Simulation summary

ZrTiN2 (R-3m), +2% biaxial strain in the (0001) plane, other dimensions held by DFT (PBEsol) => density of states N(E) averaged over approximately E$_F$ ± 0.2 eV 0.412 states/eV per atom, strain energy 15.32 meV per atom, mean in-plane normal stress in the tension-positive convention 11.43 GPa
stannite Cu2MnSnSe4 (I-42m), +3.6% shear strain between [001] and [100] by DFT (PBE) => magnetic moment 0.59 μB per atom
HfW2TiO8 (Pm), -1% uniaxial strain along [010] by DFT (PBEsol) => density of states N(E) averaged over approximately E$_F$ ± 0.4 eV 0.359 states/eV per atom, strain energy 1.180 meV per atom, uniaxial tensile stress (negative in compression) -3.066 GPa
Ga$_3$N$_2$P (Imm2, orthorhombic) by DFT (PBE) (remark: doubtful: the gap is so narrow that the bands may be crossed or inverted) => theoretical band gap 0.02 eV
MgZnO$_2$ (P3m1, trigonal), +2.4% biaxial strain in the (0001) plane by PBE+D3(BJ) => theoretical min. direct gap 1.773 eV; vs expt.: MgZnO2 (alloy, P63mc): band gap 4.5 eV (film)
K$_2$PtI$_6$ (Fm$\bar{3}$m, cubic) by DFT (PBE) => mean atomic volume 41.2 Å3/atom; vs expt.: K2PtI6 (P4/mnc): volume 37.90 Å³/atom (diffraction)
Cd$_3$ZnTe$_2$Se$_2$ (Pm, monoclinic), -2.25% biaxial strain in the (001) plane, other dimensions held by PBE+D4 => m$_e$* 0.07 m_0
B20 CoSi by PET-OMat-S+D3(BJ) (machine-learned potential) => minimum optical phonon frequency ω$_{min}$ at the Γ point (imaginary modes negative) 199.6 1/cm